DFT results

compound; symmetry; system; theory; remark; result; measured
LuCuNI; P3m1; -; DFT-PBE; -; lowest optical-branch frequency at the BZ center (negative for an imaginary mode) 43.82 1/cm; -
ordered In0.5Ga0.5N; Cm; -0.5% uniaxial strain along [010]; DFT-PBEsol; -; "unit-cell parameter a 22.66 Å; b 3.332 Å; lattice parameter c 5.843 Å; crystallographic density D_x 6.621 g/cm³; average nearest-neighbor distance 2.001 Å; minimum first-shell distance around N 1.917 Å"; -
zinc blende InP; F-43m; +2% biaxial strain in the (001) plane, other dimensions held; SCAN; -; calculated E_g^dir 0.458 eV; unstrained InP (F-43m): band gap = 1.34 eV (298 K)
BeSeO4; I-4; -; DFT-r2SCAN; doubtful; hole effective mass (harmonic mean over directions) 2.712 m_e; -
SnSi2Ge3; P3m1; at 2 GPa; LDA (VWN); -; calculated E_g 0.00 eV; -
PtMoS4 (platinum molybdenum sulfide); P2/m; at 1 GPa; WC; -; density of electronic states g(E) within roughly 0.2 eV on either side of the Fermi level 0.562 states/eV per atom; -
HfZrTiN3 (hafnium zirconium titanium nitride); P3m1; -; SevenNet-0 (machine-learned potential); -; atomic volume 11.2 Å3/atom; -
CuZnSn2O6 (copper zinc tin oxide); R3; -; MACE-MPA-0 (machine-learned potential); without LO-TO splitting; highest phonon wavenumber at q = 0 (without LO–TO splitting) 558 1/cm; -
Cu2GaAlTe4; I-4; -; PET-OMat-S+D3(BJ) (machine-learned potential); -; lowest optical-branch frequency at the BZ center (negative for an imaginary mode) 49.75 1/cm; -
SrZrO3 (strontium zirconium oxide); P4mm; at 3 GPa; PBE0@PBE; -; calculated E_g^dir 6.328 eV; -
GaInAsSb; R3m; -; optB86b-vdW; -; formation energy per atom -0.08 eV atom⁻¹; -
SnZr2CGe2; P3m1; -; rev-vdW-DF2; -; density of electronic states g(E) within roughly 0.2 eV on either side of the Fermi level 0.555 states/eV per atom; -
GaAlO3 (gallium aluminum oxide); Cm; +1.5% uniaxial strain along [001]; HSE06@PBE; -; calculated E_g^dir 5.117 eV; GaAlO3 (alloy, R-3c): band gap = 6.45 eV (film, XPS energy-loss onset)
ordered SnS1.75Te0.25; R3m; -; DFT (LDA); -; formation energy per atom -0.45 eV atom⁻¹; -
HfPtS4 (hafnium platinum sulfide); P2/m; +0.75% biaxial strain in the (100) plane; PBE+D3(BJ); without LO-TO splitting; highest phonon wavenumber at q = 0 (without LO–TO splitting) 344 1/cm; -
2H-CuScO2; P63/mmc; -; DFT-PBEsol; without LO-TO splitting; highest phonon wavenumber at q = 0 (without LO–TO splitting) 740 1/cm; -
LiCr3Co2O8; R3m; -; PBE+U; -; calculated gap between occupied and unoccupied bands at the sampled k-points (may overestimate the band gap, reported as 0 below 0.1 eV) 0.00 eV; -
wurtzite CuCl; P63mc; -; RPBE; -; "arithmetic mean of the Voigt and Reuss shear moduli 10.66 GPa; polycrystalline Young's modulus (Hill) 29.23 GPa; C11 50.95 GPa; C12 31.41 GPa; C13 28.19 GPa"; CuCl (F-43m): shear modulus = 8.9 GPa, Young's modulus = 24.8 GPa
intermetallic NiFe; R-3m; +2% uniaxial strain along [11-20], other dimensions held; DFT-PBEsol; -; "average nearest-neighbor distance 2.481 Å; minimum first-shell distance around Fe 2.481 Å; maximum distance from Fe to its first-shell neighbors 2.518 Å"; -
Hf2TiS6; -; sheet; DFT-PBE; -; ionisation energy 6.43 eV; -
ordered Cd0.25Zn0.75F2; C2/m; -; DFT-PBEsol; -; "unit-cell parameter a 9.518 Å; b 6.475 Å; lattice parameter c 4.861 Å; crystallographic density D_x 5.105 g/cm³; average nearest-neighbor distance 2.042 Å; lattice parameter β (conventional cell) 90.59 deg"; -
diamond (C); -; -; PET-OMat-S (machine-learned potential); -; atomic volume 5.7 Å3/atom; volume = 5.67 Å³/atom (303 K, diffraction)
Ag3As; P63/mmc; -; PET-OMAD-S (machine-learned potential); -; formation energy per atom 0.14 eV atom⁻¹; -
Cs2AgBiBr6 double perovskite; -; -0.75% uniaxial strain along [111]; GLLB-SC; doubtful; electron band mass 0.30 m_e; -